Simulation summary

crystal  symmetry  system  experiment  method  remark  result
trigonal InB3N2P2  P3m1  -  -  r²SCAN+rVV10  -  density of electronic states g(E) within roughly 0.2 eV on either side of the Fermi level 0.170 states/eV per atom
Al3As2Bi  P3m1  -  -  LDA  -  formation energy from the elements -0.23 eV atom⁻¹
hexagonal BeNaSb  P63/mmc  (0001) biaxial strain, ε = -2.4%  -  GW (G0W0 from PBE)  -  calculated lowest direct band-gap energy E_dir 2.014 eV
Nb6WC2N5  P3m1  +1.5% biaxial strain in the (0001) plane, other dimensions held  -  LAK  doubtful: it includes the strain energy of another functional's geometry  energy difference ΔE with respect to the unstrained lattice -28.73 meV per atom
orthorhombic RbKFBr  Pmmm  P = 3 GPa  -  HSE06@PBE  -  calculated lowest direct band-gap energy E_dir 6.060 eV
BaCaHf2O6  Pmm2  -  -  SevenNet-0 (machine-learned potential)  without LO-TO splitting  highest optical phonon frequency at Γ 750 cm⁻¹
Ta5W2C7  R-3m  at 5 GPa  -  r²SCAN  -  volume per atom 10.7 Å³/atom
macedonite (lead titanate)  -  -  volume = 12.63 Å³/atom (diffraction)  rev-vdW-DF2  -  volume per atom 12.7 Å³/atom
hexagonal tungsten disulfide (WS2)  P63/mmc  (0001) biaxial strain, ε = -3%  unstrained WS2 (2H, P63/mmc): band gap = 1.35 eV (single crystal, 300 K, indirect, optical absorption)  HSE06  -  calculated band gap 1.48 eV
1T-chromium diselenide  -  uniaxial strain ∥ [11-20]: +3%, transverse dimensions constant  -  rVV10  -  mean NN distance 2.515 Å; distance from selenium to the closest atom in its first coordination shell 2.515 Å; d_max from Se to its first coordination shell 2.534 Å
CsLi6BiO6  R-3m  -  -  GGA-PBE  -  Debye temperature Θ_D from the average sound velocity 470.3 K
monoclinic CuAuHf4  C2/m  (001) biaxial strain, ε = -1%  -  MACE-MPA-0 (machine-learned potential)  -  energy difference ΔE with respect to the unstrained lattice 2.793 meV per atom; average in-plane normal stress (+ tensile, − compressive) -2.287 GPa
trigonal HfSSe  P3m1  (0001) biaxial strain, ε = -3%  -  PBE0  -  calculated band gap 1.37 eV
tetragonal WSO6  P4mm  -  -  GGA-PBE  without LO-TO splitting  highest optical phonon frequency at Γ 1242 cm⁻¹
orthorhombic Al3Ga3NAs5  Pmm2  (001) biaxial strain, ε = -0.8%  -  GGA-PBE  -  volume per atom 21.1 Å³/atom
orthorhombic Ni3CoTi2Si6  Amm2  uniaxial strain ε = +2% along [001]  -  GGA-PBE  -  density of electronic states g(E) within roughly 0.4 eV on either side of the Fermi level 0.319 states/eV per atom
tetragonal tantalum pentoxide (Ta2O5)  I4/mmm  -  Ta2O5 (phase not stated): density = 8.2 g/cm³ (given as specific gravity)  LDA  -  volumetric mass density 5.749 g/cm^3; mean NN distance 1.886 Å; a-axis lattice constant 5.185 Å; unit cell dimension c 9.495 Å; shortest Ta–X distance (X any atom) 1.865 Å
BaHF  F-43m  -  -  GGA-PBEsol  -  K_0 46 GPa
rhombohedral NbTiCSi  R3m  P = 6 GPa  -  rev-vdW-DF2  -  density of electronic states g(E) within roughly 0.2 eV on either side of the Fermi level 0.580 states/eV per atom; average Fermi velocity 4.267 10⁵ m/s
Fe4Ta2O9  P1  -  -  PBE+U  -  formation energy from the elements -2.39 eV atom⁻¹
ScInO2Se  P2/m  at 15 GPa  -  GGA-PBEsol  -  a-axis lattice constant 4.001 Å; lattice parameter b 3.288 Å; unit cell dimension c 5.825 Å; volumetric mass density 6.168 g/cm^3; mean NN distance 2.111 Å; distance from scandium to the closest atom in its first coordination shell 1.952 Å
hexagonal AlInO3  P63/mmc  +1.5% equibiaxial strain in (0001), other strain components zero  -  GGA-PBE  -  CBM effective mass 0.26 m₀
altaite (lead telluride)  -  -  a = 6.454 Å (300 K), density = 8.16 g/cm³ (300 K)  GGA-PBEsol  -  a-axis lattice constant 6.435 Å; volumetric mass density 8.347 g/cm^3; mean NN distance 3.217 Å; distance from lead to the closest atom in its first coordination shell 3.217 Å; d_max from Pb to its first coordination shell 3.217 Å
tetragonal ScNaK2F6  P4/mmm  (110) biaxial strain, ε = -0.8%  -  GGA-PBE  -  energy difference ΔE with respect to the unstrained lattice 0.939 meV per atom; average in-plane normal stress (+ tensile, − compressive) -0.814 GPa
Al3B5Si  Amm2  -  -  RPBE  -  density of electronic states g(E) within roughly 0.2 eV on either side of the Fermi level 0.182 states/eV per atom
Cu2O  Pn-3m  +4.5% shear strain between [001] and [110]  unstrained Cu2O (Pn-3m): band gap = 2.02 eV  HSE06  -  calculated band gap 1.91 eV
orthorhombic ordered In0.5Al0.25Ga0.25As0.75Sb0.25  Amm2  Amm2-ordered, unlike-pair fraction 50%  -  AM05  -  calculated band gap 0.00 eV
tetragonal Ag2BaSe2  I4/mmm  -  -  LDA  -  formation energy from the elements -0.93 eV atom⁻¹
rhombohedral HfSnO3  R-3  (0001) biaxial strain, ε = -1.5%  -  HSE06  -  calculated band gap 2.86 eV
hexagonal Ga2CuAuO4  P-6m2  -  -  PW91  -  CBM effective mass 0.43 m₀
hexagonal PtBaSb  P-6m2  -  band gap = 0 eV (a metal, no gap)  WC  -  calculated band gap 0.00 eV
orthorhombic Ti3TaSi2Ge2  Pmmm  -  -  PET-OMAD-S (machine-learned potential)  -  lowest optical phonon frequency at Γ (imaginary shown as negative) -40.62 cm⁻¹